When InBPSb (space group R3m, #160) (-1% uniaxial strain parallel to [0001]) is calculated with PBEsol, the computed smallest direct gap is 0.614 eV.
We ran GW (G₀W₀@r2SCAN) on ordered Ti₀.₅Zr₀.₅O₂ (space group Pmc2₁, #26) (fixed TiGeO₄ cell) and found that its computed smallest direct gap is 5.389 eV. As measured, unstrained Ti0.5Zr0.5O2 (alloy, Pbcn) has a band gap of 3.65 eV (diffuse reflectance at room temperature).
We ran HSE06+D3 on 3R-WS₂ (under +1.2% shear between [112̄0] and [11̄00]) and found that its computed smallest direct gap is 2.394 eV, its energy relative to the unstrained cell is 0.589 meV/atom and its shear stress is 1.232 GPa. In experiments on unstrained WS2 (3R, R3m), the smallest direct gap is 2.06 eV (77 K, A exciton transition energy, exciton binding not added).
When ordered Cd₀.₇₅Hg₀.₂₅S (space group R3m, #160) is calculated with LDA, the computed smallest direct gap is 0.383 eV.
When zinc-blende BP (space group F-43m) (-3.6% biaxial strain in the (111) plane, other dimensions held) is calculated with HSE06, the computed smallest direct gap is 3.840 eV. In experiments on BP (F-43m), the smallest direct gap is 4.25 eV (film, photo- and electroreflectance).
When AgAlS₂ (space group R3̄m, #166) is calculated with HSE06, the computed smallest direct gap is 3.201 eV. Experiment gives AgAlS2 (chalcopyrite, I-42d) a band gap of 3.13 eV.
We ran HSE06 on double perovskite Ba₂ScNbO₆ (at 8 GPa) and found that its computed smallest direct gap is 4.300 eV.
When CuAgZnGeS₄ (space group I4̄, #82) is calculated with LDA, the computed smallest direct gap is 0.265 eV.
When Li₃PO₄ (space group I4̄2m, #121) is calculated with DD-r2SCANH, the computed smallest direct gap is 11.19 eV. As measured, Li3PO4 (Pnma) has an optical gap of 8.37 eV (single crystal, 78 K, optical absorption edge at K = 100 cm-1).
We ran rMGGAC on ordered Mg₀.₂₅Hg₀.₇₅S₀.₂₅Se₀.₅Te₀.₂₅ (space group Cm, #8) (+2.4% equibiaxial strain in (100), other strain components zero) and found that its computed smallest direct gap is 0.976 eV.
When Na₂LiInBr₂Cl₄ (space group P1, #1) (+0.8% uniaxial strain parallel to [100]) is calculated with r²SCAN, the computed smallest direct gap is 3.947 eV.
When AgAlO₂ (space group Pna2₁, #33) is calculated with AM05, the computed smallest direct gap is 1.020 eV.
When LiNb₃O₈ (space group Cm, #8) (at 8 GPa) is calculated with DD-RSH-CAM, the computed smallest direct gap is 5.299 eV. In experiments on LiNb3O8 (P21/c) at ambient pressure, the band gap is 3.89 eV (powder, optical absorption edge).
We ran mBJ on GaAl₃N₃P (space group Amm2, #38) (-1.5% uniaxial deformation along [010], cell otherwise fixed) and found that its computed smallest direct gap is 0.483 eV.
When NaCdI₃ (space group C2/m, #12) (fixed AgCdI₃ cell) is calculated with N12-SX, the computed smallest direct gap is 3.019 eV.
When BaS₃ (space group Aea2, #41) (+2.4% uniaxial deformation along [010], cell otherwise fixed) is calculated with PBEsol, the computed smallest direct gap is 0.996 eV. Measurements on BaS3 (P-421m) find an optical gap of 2.6 eV (give or take 0.1, at room temperature, from a Tauc plot of transmittance, on a polycrystalline film).
We ran HSE06 on Al4NP2Sb (space group P-4m2) (+1.6% biaxial strain in the (110) plane) and found that its computed smallest direct gap is 0.734 eV, its energy relative to the unstrained cell is 4.627 meV/atom and its mean in-plane stress, positive in tension is 2.391 GPa.
When CaHfF6 (space group Fm-3m) is calculated with Hartree-Fock, the computed smallest direct gap is 18.50 eV.
When B3 BeSe (biaxially strained by +0.5% in the (001) plane) is calculated with HSE06, the computed smallest direct gap is 5.319 eV. Experiment gives unstrained BeSe (zincblende, F-43m) a smallest direct gap of 5.5 eV (direct gap at zone centre).
We ran HSE06 on HfZrN2O (space group I4mm) (at 3 GPa) and found that its computed smallest direct gap is 3.234 eV.
We ran HSE06 on ScGeSbS4 (space group R3m) and found that its computed smallest direct gap is 0.896 eV and its hole mass (harmonic mean over directions) is 0.601 m_e.
We ran GW (G₀W₀@HSE06) on ordered Sc₀.₂Ga₀.₄Al₀.₄N (space group R3m, #160) (biaxially strained by -0.5% in the (0001) plane) and found that its computed smallest direct gap is 4.177 eV.
When Sc₂InAl₃N₆ (space group P3m1, #156) is calculated with PBEsol, the computed smallest direct gap is 1.940 eV.
We ran PBEsol on ordered Mg₀.₅Cd₀.₂₅Zn₀.₂₅Te (space group Pmm2, #25) (under +1.12% shear between [010] and [100]) and found that its computed smallest direct gap is 1.448 eV.
We ran DD-RSH-CAM on BaSr5SSe3Te2 (space group Cm) (-2.4% uniaxial strain along [100]) and found that its computed smallest direct gap is 3.380 eV.
When Li2SiS3 (space group Cmc21) is calculated with PBEsol, the computed smallest direct gap is 3.135 eV.
We ran TASK on Li₂BiSbO₄ (space group P2/m, #10) and found that its computed smallest direct gap is 2.068 eV.
When ZnMoO4 (space group P2/c) is calculated with DD-RSH-CAM, the computed smallest direct gap is 4.754 eV. When it is measured, the band gap is 3.22 eV (wolframite).
When CuScS₂ (space group I4̄2d, #122) (under +3.38% shear between [001] and [110]) is calculated with DD-PBE0, the computed smallest direct gap is 2.281 eV. As measured, unstrained CuScS2 (P3m1) has a smallest direct gap of 2.3 eV (optical absorption).
We ran HSE06 on ordered In₀.₅Al₀.₅N (space group R3̄m, #166) (biaxially strained by +0.8% in the (112̄0) plane) and found that its computed smallest direct gap is 3.400 eV. When In0.5Al0.5N (alloy, wurtzite, P63mc) is measured, the optical gap is 2.56 eV (film, sputtered on sapphire, degenerate n-type 10^20-10^21 cm-3, Burstein-Moss shifted).
We ran r2SCANh on ordered GaP₀.₂₅As₀.₅Sb₀.₂₅ (space group I4̄, #82) and found that its computed smallest direct gap is 1.292 eV.
When Nb₂FePtSn₂ (space group I4̄2d, #122) (biaxially strained by -3% in the (100) plane) is calculated with HSE06, the computed smallest direct gap is 1.199 eV, the energy relative to the unstrained cell is 34.12 meV/atom and the mean in-plane stress, positive in tension is -10.05 GPa.